First-principles data

Compound	Space group	Case	Functional	Remark	Result	experimental value
CsCu4As3	P4/mmm	-	SCAN	doubtful: it includes the strain energy of another functional's geometry	enthalpy of formation -0.2 eV/atom	-
Ge₂SiN₄	No. 9	16 GPa	DFT (PBE)	doubtful	hole conductivity effective mass (directional harmonic mean) 1.301 m_0	-
Tl2YAuCl6	Fm-3m	-	DFT (PBE)	-	enthalpy of formation -1.3 eV/atom	-
vacancy-ordered double perovskite Cs2SnCl6	Fm-3m	-	MACE-MPA-0 (machine-learned potential)	-	volume per atom 35 Å^3/atom	volume 30.97 Å³/atom (diffraction)
CaHf₂O₅	No. 63	in the CaTi₂O₅ lattice	DFT (PBE)	-	calculated Eg^dir 4.752 eV	-
Ti₃IrSi₄	No. 6	uniaxial strain ε = -1.5% along [100]	DFT (PBEsol)	-	density of states within about 0.2 eV of the Fermi energy 0.604 states/eV per atom	-
Mg2SnGeO6	R3	-	DFT-LDA	-	hole conductivity effective mass (directional harmonic mean) 1.855 m_0	-
FeAuGa₂	No. 123	-	DFT (PBE)	-	density of states within about 0.2 eV of the Fermi energy 0.474 states/eV per atom; Fermi velocity averaged over the Fermi surface 4.109 10⁵ m/s	-
orthorhombic iron disulphide	-	-	DFT (PBE)	-	Debye temperature (elastic) 696.9 K	FeS2 (Pa-3): Debye temperature 645 K (from Debye-type fit to thermal expansion)
Ta₃NbO₁₀	No. 6	(010)-plane biaxial strain: -3.6%, cell clamped out of plane	SevenNet-l3i5 (machine-learned potential)	-	energy difference ΔE with respect to the unstrained lattice 59.23 meV atom⁻¹; average in-plane stress (σxx + σyy)/2 (tensile > 0) -14.36 GPa	-
SnGe2SiO8	C2/m	-	DFT-LDA	-	cell length a 8.699 angstrom; b 5.823 angstrom; cell parameter along the c axis 4.439 angstrom; mass density 6.205 g/cc; mean distance to the closest neighbouring atom 1.829 angstrom; interaxial angle β in the conventional cell 90.97 deg	-
WTiS₃Te	No. 156	-	PBE+D3(BJ)	-	total magnetic moment per atom 0.1 μB per atom	-
Mn2Rh2SbBi3	Pm	-	r2SCAN meta-GGA	-	total magnetic moment per atom 0.0 μB per atom	-
Al₂PdAu	No. 225	-	DFT-LDA	-	volume per atom 15 Å^3/atom	-
Th₂Ag	No. 140	in the Th₂In lattice	r2SCAN meta-GGA	without LO-TO splitting	top zone-centre optical mode 117 cm-1	-
Ruddlesden–Popper Sr₃V₂O₇	No. 139	-	DFT (PBE)	-	volume per atom 13 Å^3/atom	-
neodymium oxyselenide	No. 164	ε_biax = -1% in the (0001) plane	DFT (PBEsol)	-	spin polarization P close to the Fermi level 100 %; largest atomic spin magnetic moment 3.012 μB	-
BaMgAgN	No. 216	-	PET-OMat-S (machine-learned potential)	-	volume per atom 22 Å^3/atom	-
ZrTi₃Si₄	No. 26	Pmc21 configuration, 40% heteroatomic pairs	SevenNet-l3i5 (machine-learned potential)	-	bulk modulus K 148 GPa	-
wurtzite ZnO	P63mc	-	SevenNet-0+D3(BJ) (machine-learned potential)	-	volume per atom 12 Å^3/atom	volume 11.90 Å³/atom (293 K, diffraction)
Pd₂GeSi	No. 11	-	DFT (PBE)	-	shortest Pd–neighbor distance in the first coordination shell 2.447 angstrom; maximum first-shell Pd–neighbour separation r_max 3.120 angstrom	-
Ge₄SSe₂Te	No. 6	uniaxial strain ε = -3% along [010]	PBE0@PBE	-	calculated Eg^dir 1.991 eV	-
TaTiRu₃Co₃	No. 99	-	PET-OMat-S (machine-learned potential)	without LO-TO splitting	top zone-centre optical mode 240 cm-1	-
Ti₂CdPb	No. 47	ε_biax = -0.75% in the (001) plane	PET-OMAD-S (machine-learned potential)	-	volume per atom 19 Å^3/atom	-
Sr₂TiLaO₆	No. 225	-	r2SCAN meta-GGA	-	mass density 4.986 g/cc; mean distance to the closest neighbouring atom 2.191 angstrom; cell length a 8.482 angstrom; average nearest-neighbor distance at the 6-coordinate Ti site 1.943 angstrom	-
InScO₃	No. 160	-	DFT (PBE)	-	mass density 4.703 g/cc; mean distance to the closest neighbouring atom 2.033 angstrom; cell length a 5.768 angstrom; cell parameter along the c axis 7.639 angstrom; average nearest-neighbor distance at the 6-coordinate Sc site 2.115 angstrom	-
BiSbSeTe₂	No. 160	uniaxial strain ε = +2.4% along [0001]	PBE+D3(BJ)	-	volume per atom 31 Å^3/atom	-
ScPb₂TaSe₆	No. 225	-	SevenNet-l3i5 (machine-learned potential)	-	lowest optical phonon frequency at Γ (imaginary shown as negative) -90.69 cm-1	-
HfZr₂MoO₈	No. 115	-	SevenNet-0 (machine-learned potential)	-	polycrystalline shear modulus in the Voigt-Reuss-Hill approximation 48.72 GPa; Young's modulus E in the Hill approximation 133.5 GPa; c11 329.5 GPa; c12 216.9 GPa; c13 71.09 GPa; c33 239.7 GPa	-
HfTi₃Si₄	No. 11	uniaxial strain ε = -1.5% along [100]	r2SCAN meta-GGA	-	cell length a 4.983 angstrom; b 3.678 angstrom; cell parameter along the c axis 13.28 angstrom; mass density 5.928 g/cc; mean distance to the closest neighbouring atom 2.491 angstrom; shortest Ti–neighbor distance in the first coordination shell 2.558 angstrom	-
ScB₂As₃	No. 187	-	PBE+D3(BJ)	-	enthalpy of formation 0.1 eV/atom	-
NaLi₃H₈N₄	No. 82	-	HSE06@PBE	-	calculated Eg^dir 4.275 eV	-